formula & symmetry & case & functional & remark & result & measured \\
\hline
Li2AsPS6 & Cm & +3% biaxial strain in the (100) plane, other dimensions held & GW (G0W0 from PBE) & - & theoretical E$_{g}$ (direct) 3.340 eV & - \\
Zn2SeTe & R3m & - & PBEsol & - & incompressibility 56 GPa & - \\
Nb$_{5}$ZrC$_{6}$ & R32 & 3 GPa & r2SCAN & - & unit-cell edge length a 5.342 Å; unit-cell edge length c 17.20 Å; mass density 7.357 g/cm³; mean nearest-neighbour (NN) spacing 2.226 Å; average distance from the Zr site to its 6 nearest neighbors 2.353 Å & - \\
NiPTe$_{3}$ & C2/m & - & PBE & - & density of electronic states g(E) within roughly 0.2 eV on either side of the Fermi level 0.642 states/eV per atom & - \\
Ni$_{2}$Pd$_{3}$PtFe$_{2}$ & Pmm2 & (001) biaxial strain, ε = -0.8% & EAM (force field) & - & strain energy per atom 0.778 meV atom⁻¹; mean in-plane normal stress in the tension-positive convention -1.219 GPa & - \\
MnPO4 & Cmcm & -1% biaxial strain in the (001) plane & PBEsol & doubtful: it includes the strain energy of another functional's geometry & strain energy per atom 0.678 meV atom⁻¹ & - \\
ZrTaTi2Ge2Si6 & C2 & - & SCAN & doubtful: it includes the strain energy of another functional's geometry & formation energy per atom -0.46 eV/atom & - \\
Sn2SSe & - & sheet, on the lattice of Ge2SSe & PBE & doubtful: it relaxed to a cell whose proportions differ from the given one's by over 8% & VBM depth below vacuum 4.18 eV & - \\
CoYB$_{4}$ & Pbam & - & PBE & - & unit-cell edge length a 5.892 Å; cell parameter along the b axis 11.41 Å; unit-cell edge length c 3.379 Å & - \\
AgLuPF & R3m & 8 GPa & SevenNet-l3i5+D3(BJ) (machine-learned potential) & - & V/N 14.9 Å^3/atom & - \\
Cu$_{3}$Ba$_{2}$LuO$_{6}$ & P4/mmm & +2.4% strain along [001], no Poisson relaxation & PBE & - & theoretical band gap E$_{g}$ 0.00 eV & - \\
NbHfSe$_{2}$Te$_{2}$ & - & isolated sheet & MACE-MPA-0 (machine-learned potential) & - & formation energy per atom -0.85 eV/atom & - \\
ordered Hf$_{1.5}$Zr$_{1.5}$N$_{2}$ & C2/m & - & PBE & - & V/N 14.3 Å^3/atom & - \\
MnV$_{2}$Si & Fm$\bar{3}$m & - & MACE-MPA-0 (machine-learned potential) & - & V/N 12.0 Å^3/atom & - \\
GaN (gallium(III) nitride) & - & - & PBEsol & without LO-TO splitting & highest optical phonon frequency at Γ 680 cm⁻¹ & highest zone-centre phonon = 692 cm⁻¹ (300 K, inelastic x-ray scattering) \\
Cd$_{7}$S$_{3}$Se$_{2}$Te$_{2}$ & Imm2 & (010) biaxial strain, ε = -1% & PBE+D3(BJ) & - & electron band mass 0.07 m_e & - \\